Comparing methods with experiment: volume

C2H9Cl2N5 (P21/c): expt.: 9.96 Å³/atom (298 K, diffraction) | calculated: r2SCAN+rVV10 9.56 Å³/atom
C18H15AgN4O4 (P-1): expt.: 10.20 Å³/atom (294 K, diffraction) | calculated: r2SCAN+rVV10 9.55 Å³/atom
Ba3Ge4 (Cmmm): expt.: 31.12 Å³/atom (diffraction) | calculated: PET-MAD-S 1.6 (machine-learned potential) 31.34 Å³/atom; r2SCAN 31.57 Å³/atom; PBEsol 30.36 Å³/atom
C2H5N3NaO4PS (P-1): expt.: 12.25 Å³/atom (diffraction) | calculated: r2SCAN+rVV10 11.1 Å³/atom
CoCO3 (R-3c): expt.: 9.39 Å³/atom (diffraction); 9.37 Å³/atom (diffraction) | calculated: PBEsol 9 Å³/atom; r2SCAN+U 9.37 Å³/atom; LDA 8.41 Å³/atom; PBEsol, at 300 K with vibrations, on the crystal relaxed again in that 9.16 Å³/atom; LAK 9.53 Å³/atom; rVV10 9.5 Å³/atom; HSE06 9.4 Å³/atom; PBE 9.546 Å³/atom
Al2SnOCl6 (P21/c): expt.: 27.21 Å³/atom (diffraction) | calculated: r2SCAN+rVV10 25.87 Å³/atom
K2MgH4 (I4/mmm): expt.: 15.82 Å³/atom (diffraction) | calculated: WC 15.17 Å³/atom; PBE+D3(BJ) 15.32 Å³/atom; PBEsol 15.26 Å³/atom; HSE06 15.63 Å³/atom; PBE 15.9 Å³/atom; r2SCAN 15.54 Å³/atom; LDA 14.36 Å³/atom; SevenNet-0 (machine-learned potential) 15.96 Å³/atom
MnP-type RhAs: expt.: 15.09 Å³/atom (diffraction) | calculated: LDA 15 Å³/atom; PBE 15.93 Å³/atom; HISS+SOC 15.11 Å³/atom; HSE06 15.27 Å³/atom; PBEsol 15.3 Å³/atom; vdW-DF3-opt2 15.8 Å³/atom; SevenNet-l3i5 (machine-learned potential) 16.04 Å³/atom; r2SCAN 15.61 Å³/atom
ErFe4B (P6/mmm): expt.: 12.77 Å³/atom (diffraction) | calculated: r2SCAN 12.89 Å³/atom
C4H8N2O2 (Pbca): expt.: 8.46 Å³/atom (113 K, diffraction) | calculated: r2SCAN+rVV10 8.13 Å³/atom
AuSeBr (Pnma): expt.: 25.44 Å³/atom (diffraction) | calculated: r2SCAN+rVV10 25.85 Å³/atom
C4H8N2O5 (Pnma): expt.: 9.20 Å³/atom (220 K, diffraction) | calculated: r2SCAN+rVV10 8.4 Å³/atom